Calculated properties

Formula  Symmetry  System  Method  Remark  Atomic volume [Å³/atom]  experiment
LiNi5O5F  P4/mmm  -  PBE+U  -  9.3  -
TiBiFe2O6  R3  -  PET-OMat-S (machine-learned potential)  -  12.2  -
Hf2Zr3C5  R-3m  -1.5% axial strain in the [1-100] direction  PET-OMAD-S (machine-learned potential)  -  12.4  -
fluorite-type CoSi2  Fm-3m  -  DFT (PBEsol)  -  12.5  volume = 12.87 Å³/atom (diffraction)
SiGe7  Pmm2  -0.5% (001) biaxial strain  DFT (LDA)  -  21.3  -
Mg2CdHg3O6  R3  +1% (0001) biaxial strain  r2SCAN+rVV10  -  15.1  -
spinel zinc indate  Fd-3m  -  r2SCAN+D4  -  12.6  -
HfPdSe4  P2/m  -  vdW-DF  -  26.5  -
BiSbN2Cl2  Cmmm  -  DFT (PBE)  -  20.2  -
SnWO5  Pmn2_1  -  PET-OMat-S (machine-learned potential)  doubtful  14.6  -
wurtzite aluminum arsenide  P6_3mc  -  TPSS  -  23.2  AlAs (F-43m): volume = 22.67 Å³/atom (diffraction)
cubic BaMoO3  -  -1% (110) biaxial strain  DFT (PBEsol)  -  12.8  -